Computed values

Experiment gives Dy2S3 (Pnma) a = 7.284, b = 3.881, c = 15.143 Å (diffraction, on the paper's own axes). BEEF-vdW gives alpha-dysprosium sesquisulfide an a of 7.347 Å, a unit-cell parameter b of 3.893 Å and a c of 15.255 Å. In the lab, Na2Ti2Sb2O (I4/mmm) shows a = 4.153, c = 16.56 Å (diffraction). AM05 gives Na2Ti2Sb2O [I4/mmm] an a of 4.093 Å and a c of 16.756 Å.